First-principles data

Crystal & Symmetry & System & Method & Average volume per atom [Å³/atom] & experimental value \\
\hline
ordered LiSrAs$_{0.75}$P$_{0.25}$ & Pm & 2 GPa & HSE & 21.7 & - \\
Be$_2$Hg$_3$S$_5$ & R3m & - & GGA-PBEsol & 20.6 & - \\
Cr3Pt12Al & P4/mmm & - & r²SCAN & 14.8 & - \\
Zn$_3$Pb$_3$S$_2$Te$_4$ & P4mm & - & GGA-PBEsol & 27.4 & - \\
YAu2Zn5 & Immm & -0.75% biaxial strain in the (001) plane & GGA-PBEsol & 17.1 & - \\
MoSiGe & P3$_2$12 & (11$\bar{2}$0) plane strained biaxially by +1.5% & GGA-PBEsol & 14.3 & - \\
Ru$_7$V & Fm$\bar{3}$m & - & HSE & 13.2 & - \\
Pd$_2$AgY$_3$Si$_2$Ge & Amm2 & under uniaxial strain of +2% in the [100] direction & GGA-PBEsol & 18.8 & - \\
SnZrPb$_2$O$_6$ & Pmm2 & - & GGA-PBEsol & 14.1 & - \\
ordered Cd$_{0.8}$Hg$_{0.2}$Se$_{0.4}$Te$_{0.6}$ & R3m & - & r²SCAN & 32.7 & - \\
SbPOCl$_8$ & Pnma & 1.5 GPa & HSE06+D3(BJ) & 23.5 & SbPOCl8 (Pnma) at ambient pressure: volume 26.86 Å³/atom (diffraction) \\
ordered Hf$_2$Pt$_2$Al$_{0.5}$In$_{0.5}$Sb & I$\bar{4}$ & - & PET-OMat-S (machine-learned potential) & 21.2 & - \\